DFT results

Within HISS+SOC, orthorhombic Ti₂VMoN₂ (Imm2) (-3% uniaxial deformation along [001], cell otherwise fixed) is found to have a density of states within about 0.2 eV of the Fermi level of 0.384 states/eV per atom. Within WC, Pd5Sn (C2/m) is found to have a density of states within about 0.2 eV of the Fermi level of 0.603 states/eV per atom. tetragonal Nb₂RuCu (P4/mmm) was studied in r2SCAN+rVV10, where its density of states within about 0.2 eV of the Fermi level equals 0.762 states/eV per atom and its mean Fermi velocity equals 5.067 10⁵ m/s. cubic TaNb₃C₄ (Pm3̄m) was studied in r²SCAN, where its density of states within about 0.2 eV of the Fermi level equals 0.348 states/eV per atom. Within PBEsol, orthorhombic La₂Al₃Ge (Pmm2) (remark: doubtful) is found to have a density of states within about 0.2 eV of the Fermi level of 0.390 states/eV per atom. Within HSE06, tetragonal YRh₂NiB (P4/mmm) (uniaxial strain ε = +2% along [100]) is found to have a density of states within about 0.2 eV of the Fermi level of 0.053 states/eV per atom, an energy relative to the unstrained cell of 4.656 meV/atom and a uniaxial stress, positive in tension of 5.377 GPa. Within PBEsol, cubic HfFe₅ (F4̄3m) is found to have a density of states within about 0.2 eV of the Fermi level of 0.869 states/eV per atom, a spin polarisation near the Fermi level of -21.84 %, a shear modulus (Hill average) of 92.71 GPa, a Young's modulus (Hill average) of 239.1 GPa, an elastic constant C11 of 294.6 GPa and an elastic constant C12 of 136.4 GPa. hexagonal ZrAuCu (P6̄m2) was studied in PBEsol, where its density of states within about 0.2 eV of the Fermi level equals 0.609 states/eV per atom, its mean Fermi velocity equals 4.931 10⁵ m/s, its shear modulus (Hill average) equals 54.30 GPa, its Young's modulus (Hill average) equals 145.4 GPa, its elastic constant C11 equals 258.5 GPa and its elastic constant C12 equals 141.9 GPa. Within PBEsol, FeSi2 (I4/mcm) (remark: not the ground state) is found to have a density of states within about 0.2 eV of the Fermi level of 0.483 states/eV per atom, a spin polarisation near the Fermi level of -33.66 % and a largest spin moment on one atom of 0.944 μB. cubic ScTaMo₄ (F4̄3m) was studied in optB88-vdW, where its density of states within about 0.2 eV of the Fermi level equals 0.525 states/eV per atom. tetragonal LuAu₄ (I4/mmm) was studied in vdW-DF-cx, where its density of states within about 0.2 eV of the Fermi level equals 0.377 states/eV per atom. tetragonal LaRhBN (P4/nmm) was studied in HSE06, where its density of states within about 0.2 eV of the Fermi level equals 0.165 states/eV per atom. tetragonal Nb₃Mo₅ (P4̄m2) was studied in MS0, where its density of states within about 0.2 eV of the Fermi level equals 0.531 states/eV per atom. Within WC, Ba2Mn2FeCoP4 (C222) is found to have a density of states within about 0.2 eV of the Fermi level of 0.700 states/eV per atom. Within SOGGA11, monoclinic Ga₃AlN₃As (Pm) is found to have a density of states within about 0.2 eV of the Fermi level of 0.065 states/eV per atom. Within MVS, trigonal EuMn₂P₂ (P3̄m1) is found to have a density of states within about 0.2 eV of the Fermi level of 0.816 states/eV per atom, a spin polarisation near the Fermi level of 18.00 % and a largest spin moment on one atom of 6.429 μB. Within optPBE-vdW, cubic MgPtCuGa (F4̄3m) is found to have a density of states within about 0.2 eV of the Fermi level of 0.309 states/eV per atom, a mean Fermi velocity of 10.47 10⁵ m/s, a shear modulus (Hill average) of 22.83 GPa, a Young's modulus (Hill average) of 64.22 GPa, an elastic constant C11 of 119.5 GPa and an elastic constant C12 of 111.4 GPa. hexagonal Mo₂Co₃Cu (P6̄m2) was studied in r²SCAN (remark: doubtful: two programs disagree under PBEsol), where its density of states within about 0.2 eV of the Fermi level equals 0.792 states/eV per atom. orthorhombic Cu₂HgSnSe₂Te₂ (Fmm2) (uniaxial strain ε = -1% along [010]) was studied in r²SCAN, where its density of states within about 0.2 eV of the Fermi level equals 0.077 states/eV per atom, its energy relative to the unstrained cell equals 0.459 meV/atom and its uniaxial stress, positive in tension equals -0.561 GPa. In the lab, unstrained Ti3Cu4 (I4/mmm) shows an ordered moment of 0.17 μB (single crystal, for Ti, 5 K, single-crystal neutron diffraction). Within HSE06, tetragonal Ti₃Cu₄ (I4/mmm) ((001)-plane biaxial strain: +2%, cell clamped out of plane) is found to have a density of states within about 0.2 eV of the Fermi level of 0.318 states/eV per atom, a spin polarisation near the Fermi level of -4.55 %, a largest spin moment on one atom of 0.584 μB, an energy relative to the unstrained cell of 10.58 meV/atom and a mean in-plane stress, positive in tension of 5.717 GPa. hexagonal Ni₃AuSn₂ (P6/mmm) (cell parameters taken from Ni₃InSn₂) was studied in PBEsol, where its density of states within about 0.2 eV of the Fermi level equals 0.605 states/eV per atom, its largest spin moment on one atom equals 0.000 μB, its Drude plasma energy (mean over directions) equals 4.531 eV, its Drude plasma energy (in the basal plane) equals 3.517 eV, its Drude plasma energy (along c) equals 6.070 eV and its resistivity times mean free path, ρλ (mean over directions) equals 14.75 10⁻¹⁶ Ω m². beta-TiIr (Pm3̄m) was studied in LDA, where its density of states within about 0.2 eV of the Fermi level equals 1.681 states/eV per atom. orthorhombic Hf₃Ga₅ (Pmmm) was studied in HSE06, where its density of states within about 0.2 eV of the Fermi level equals 0.378 states/eV per atom, its shear modulus (Hill average) equals 69.41 GPa, its Young's modulus (Hill average) equals 172.5 GPa, its Poisson's ratio (Hill average) equals 0.243, its longitudinal speed of sound in a polycrystal equals 4.444 km/s and its transverse speed of sound in a polycrystal equals 2.590 km/s. Within optB88-vdW, rhombohedral CuSnS₃ (R3̄) (uniaxial strain ε = -0.75% along [0001]) is found to have a density of states within about 0.2 eV of the Fermi level of 0.709 states/eV per atom. Within PBEsol, hexagonal MoPt₅ (P6̄2m) is found to have a density of states within about 0.2 eV of the Fermi level of 1.184 states/eV per atom, a shear modulus (Hill average) of 76.82 GPa, a Young's modulus (Hill average) of 212.2 GPa, an elastic constant C11 of 445.6 GPa, an elastic constant C12 of 219.4 GPa and an elastic constant C13 of 222.7 GPa. ScPdAuSn (F-43m) (on the lattice of ScPdCuSn) was studied in MS-PBEl, where its density of states within about 0.2 eV of the Fermi level equals 0.372 states/eV per atom and its mean Fermi velocity equals 6.701 10⁵ m/s. orthorhombic ZrAgPdAu (Pmmm) was studied in HSE06, where its density of states within about 0.2 eV of the Fermi level equals 0.525 states/eV per atom, its mean Fermi velocity equals 5.480 10⁵ m/s, its shear modulus (Hill average) equals 27.97 GPa, its Young's modulus (Hill average) equals 78.31 GPa, its Poisson's ratio (Hill average) equals 0.400 and its longitudinal speed of sound in a polycrystal equals 3.811 km/s. cubic Ca₃MgO (Pm3̄m) (cell parameters taken from Ba₃MgO) was studied in PBEsol, where its density of states within about 0.2 eV of the Fermi level equals 0.594 states/eV per atom. LaGe (Pnma) (on the lattice of ZrGe) was studied in r2SCAN+SOC, where its density of states within about 0.2 eV of the Fermi level equals 0.734 states/eV per atom. HfSnS2Te2 (P3m1) was studied in rVV10, where its density of states within about 0.2 eV of the Fermi level equals 0.514 states/eV per atom, its elastic constant C11 equals 65.06 GPa, its elastic constant C12 equals 48.09 GPa, its elastic constant C13 equals 11.51 GPa, its elastic constant C33 equals 41.28 GPa and its elastic constant C44 equals 0.10 GPa. rhombohedral LaTaC₂ (R3̄m) was studied in PBEsol, where its density of states within about 0.2 eV of the Fermi level equals 0.270 states/eV per atom, its mean Fermi velocity equals 4.266 10⁵ m/s, its shear modulus (Hill average) equals 121.3 GPa, its Young's modulus (Hill average) equals 300.8 GPa, its elastic constant C11 equals 326.1 GPa and its elastic constant C12 equals 90.21 GPa. tetragonal CoIr₅ (P4/mmm) was studied in r2SCAN+rVV10, where its density of states within about 0.2 eV of the Fermi level equals 0.972 states/eV per atom, its spin polarisation near the Fermi level equals -7.35 % and its largest spin moment on one atom equals 1.858 μB.